Calculated properties

GGA-PBEsol predicts that LiFeN (space group P63mc) (+1.5% uniaxial strain along [0001]) has a strain energy of 0.549 meV atom⁻¹ and a uniaxial stress (tension positive) of 1.395 GPa.
GFN1-xTB (tight binding) predicts that w-indium nitride (ε_biax = -2.25% in the (11-20) plane) has a lowest optical phonon frequency at Γ (imaginary shown as negative) of 65.83 cm-1.
PBEsol+D3(BJ) predicts that AgCuPdSn (space group #160) has a density of electronic states g(E) within roughly 0.2 eV on either side of the Fermi level of 0.340 states/eV per atom.
r²SCAN predicts that Cd2Fe3Mn3 (space group #187) has a net magnetization of 2.18 μB per atom.
GW (G0W0 from PBEsol) predicts that KLiN2Sn (space group #115) has a calculated band-gap energy of 1.29 eV.
optB88-vdW predicts that Hf2S6Ti (space group #164) (ε_biax = +1.6% in the (0001) plane, all other strains zero) (remark: doubtful) has an electron effective mass of 1.04 mₑ.
GGA-PBEsol predicts that AsCd3P (space group #187) has a volume per atom of 25.1 Å³/atom.
r²SCAN gives Fe3Te3Tl (space group #176) a density of electronic states g(E) within roughly 0.4 eV on either side of the Fermi level of 0.688 states/eV per atom, a spin polarization P close to the Fermi level of 0.66 % and a max. atomic spin moment m_s of 2.548 Bohr magnetons.
r²SCAN predicts that sodium yttrium chloride (space group #225) has a volume per atom of 28.9 Å³/atom. Measurements on Na3YCl6 (P21/c) find a volume of 25.23 Å³/atom (293 K, diffraction).
MACE-MPA-0 (machine-learned potential) gives Al2NP (space group #115) (in the Ga2NP lattice) an incompressibility of 84 GPa.
LDA predicts that CsCl-type OsTi has a volume per atom of 14.0 Å³/atom. Experimentally, it has a volume of 14.47 Å³/atom (diffraction).
GGA-PBEsol predicts that MgZnO2 (space group Pmm2) (Pmm2 order) has a volume per atom of 11.9 Å³/atom.
MACE-MPA-0 (machine-learned potential) predicts that FeSiAs (space group F-43m) has a formation enthalpy of -0.09 eV/atom.
GGA-PBEsol gives In5Sn (space group #12) (ε_biax = +1.5% in the (010) plane) a maximum first-shell bond length around indium of 3.487 Å and a perpendicular strain ε_⊥ along the (010) normal of -2.106 %.
GGA-PBEsol predicts that CoNi (space group #194) has a volume per atom of 10.4 Å³/atom.
LDA gives GaAlAs2 (space group Pmc21) (remark: doubtful: it includes the strain energy of another functional's geometry) a formation enthalpy of -0.40 eV/atom.